r2SCAN+rVV10 run on MgHgCd2Te4 (I-42m) finished: mean atomic volume = 34.3 Å^3/atom
r²SCAN run on YMoN3 (C2/c) finished: calculated band-gap energy = 2.31 eV
r2SCAN, without spin-orbit coupling, over all directions run on Bi4MgO9 (P2/c, No. 13) finished: electron band mass = 0.98 m_e
r²SCAN run on Zr8O3N (C2/m, No. 12), (1 1 0) surface finished: surface energy = 1.89 J m-2
r²SCAN run on NaO3 (Imm2), (110) surface finished: ionization potential (IP) = 5.83 eV
HSE06+D3 run on kesterite-type Cu2ZnGeS4 finished: calculated band-gap energy = 2.16 eV [measured: band gap = 2.25 eV (single crystal, spectroscopic ellipsometry at room temperature)]
r2SCAN+rVV10 run on Cs3Tl7Bi4 (C2/m, No. 12) finished: magnetic moment per atom = 0.00 Bohr magnetons per atom
r²SCAN run on Ba2NbO4 (I4/mmm, No. 139) finished: spin polarization of the current (negative for minority spin) = 0.00 %, smallest principal plasma frequency = 0.49 eV, largest principal plasma frequency = 3.35 eV, product of bulk resistivity and electron mean free path = 29.7 10⁻¹⁶ Ω m², ρ0λ along the optimal transport axis = 20.1 10⁻¹⁶ Ω m², ρλ along the worst axis = 640.3 10⁻¹⁶ Ω m²
r2SCAN's bands fitted to HSE06's (with spin-orbit coupling) run on BiInSe3 (R3m, No. 160) finished: band-gap energy of the bands employed, from HSE06 with spin-orbit coupling (SOC) = 0.64 eV
Meep, on r2SCAN with the gap of HSE06 run on BaRu2O6 (P-31m) finished: extinction ratio of the wire grid at 248 nm = 21.6 dB, pass-axis transmittance of the wire grid at 248 nm = 50 %
r2SCAN+rVV10 run on Rb2Mg2Te3 (C2/c, No. 15) finished: magnetic moment per atom = 0.00 Bohr magnetons per atom
r2SCAN, with independent particles run on TbCu4Ga (Cmmm, No. 65) finished: thin-film extinction coefficient (k) at λ = 248 nm = 2.23, refractive index n of the film at 248 nm = 1.76
r2SCAN+rVV10 run on CuHg2BSe4 (I-42m, No. 121), (1 0 2) surface finished: surface energy = 0.32 J m-2
r²SCAN run on Sr2Rh2Cu15 (R-3m), (11-23) surface finished: surface energy = 1.33 J m-2
r²SCAN run on Cu2B2Se3S (C2, No. 5) finished: lattice thermal conductivity along the a axis at 300 K from the Boltzmann transport equation with r2SCAN = 7.51 W/m·K, κL along b at 300 K (r2SCAN, phonon BTE) = 6.80 W/m·K, c-axis κ_lat at 300 K from first-principles Boltzmann transport (r²SCAN) = 6.82 W/m·K, MFP below which phonons contribute 50% of κ_lat at 300 K (r²SCAN, BTE) = 123.8 nm, isotropic average of the lattice thermal conductivity tensor at 300 K without isotopic disorder (phonon Boltzmann equation, r2SCAN meta-GGA) = 7.19 W/m·K, four-phonon contribution to the total scattering rate of heat-carrying phonons at 300 K (BTE, r2SCAN) = 6.0 %
r²SCAN run on diamond cubic Si (Fd-3m), (100) surface finished: ionization potential (IP) = 5.12 eV [measured: ionisation energy = 5.3 eV (diamond, single crystal, (100) face, clean 2x1 reconstructed surface)]
r2SCAN+rVV10 run on TaON (C2/m, No. 12) finished: magnetic moment per atom = 0.00 Bohr magnetons per atom
r2SCAN+rVV10 run on NbIBr3 (Immm, No. 71), (0 1 1) surface finished: surface energy = 0.12 J m-2
HSE run on Dy6Pt2O (P21/c, No. 14) (remark: 4f levels left out) finished: calculated band-gap energy = 0.00 eV
r²SCAN run on Tb5Mg24 (I-43m) (remark: 4f levels left out) finished: calculated band-gap energy = 0.00 eV
ensemble Monte Carlo (on r2SCAN's valleys corrected by HSE06) run on Zn3Sn2O7 (Cmc21, No. 36) finished: electron peak velocity v_peak = 2.45 10⁷ cm/s, field required for 90% of maximum electron velocity = 270 kV/cm, electron drift mobility in the field direction from Monte Carlo simulation = 120 cm²/Vs, ensemble-averaged electron energy at a field strength of 300 kV/cm = 0.530 eV, electron ⟨v⟩ over the first 50 nm travelled at F = 300 kV/cm = 2.18 10⁷ cm/s, electron drift velocity under an applied field of 300 kV/cm = 2.37 10⁷ cm/s
HSE06 with spin-orbit coupling where it matters, averaged at 300 K, over all directions run on AgIn3P2Se2 (P-4m2, No. 115) finished: direction-averaged hole mass from HSE06 = 0.71 m_e
r²SCAN run on Sc5GeTe4 (I4/m, No. 87) finished: bulk modulus B = 65 GPa
GGA-PBEsol run on Ni3InSnSe2 (R-3m, No. 166) finished: mean atomic volume = 16.6 Å^3/atom